Simulation summary

Formula & Symmetry & System & observed & Method & Average volume per atom [Å^3/atom] \\
\hline
α-gallium(III) phosphate & - & - & volume = 12.60 Å³/atom (173 K, diffraction) & PBE & 13.6 \\
FeCo₂Ni & P4/mmm & ε_biax = +1% in the (100) plane & - & PET-OMat-S (machine-learned potential) & 11.1 \\
Sr₂Pd₂In & C2/c & +1.6% strain applied along the [001] axis & unstrained Sr2Pd2In (C2/c): volume = 25.54 Å³/atom (diffraction) & PET-OMat-S (machine-learned potential) & 26.5 \\
MoReS4 & P-6m2 & - & - & LDA & 16.5 \\
InGa3O6 & Cm & - & - & MACE-MPA-0 (machine-learned potential) & 12.2 \\
Hf₂ZrGe₂O₁₀ & R3m & - & - & PET-OMat-S (machine-learned potential) & 10.4 \\
AuTe₂I & Pmma & - & volume = 30.24 Å³/atom (diffraction) & PBE & 32.4 \\
TaWMo₂Se₈ & P6̄m2 & ε_biax = -1.5% in the (112̄0) plane & - & PBE+D3(BJ) & 19.7 \\
AgSbPCl & Pm & under an applied pressure of 1.5 GPa & - & PET-OMat-S (machine-learned potential) & 22.1 \\
bcc arsenic & - & - & As (R-3m): volume = 21.33 Å³/atom (78 K, diffraction) & LDA & 17.9 \\
ordered Ba₀.₅Ca₀.₅CuO₂ & Amm2 & under an applied pressure of 4 GPa & - & WC & 13.9 \\
Cd2ZnTe3 & I-4m2 & - & - & r2SCAN+rVV10 & 32.5 \\
Hf₅ZrN₆ & P6̄m2 & ε_biax = -3.6% in the (112̄0) plane & - & MACE-MPA-0 (machine-learned potential) & 11.2 \\
CaFe₂P₂ & I4/mmm & - & volume = 14.84 Å³/atom (diffraction) & PBEsol & 13.8 \\
orthorhombic-I hafnium(IV) oxide & - & ε_biax = -0.8% in the (001) plane & unstrained HfO2 (Pbca): volume = 11.04 Å³/atom (diffraction) & PBEsol & 11.2 \\
ordered Sn₀.₂₅Ge₀.₇₅O₂ & Immm & +0.8% strain applied along the [010] axis & - & rigid-ion Morse (force field) & 10.1 \\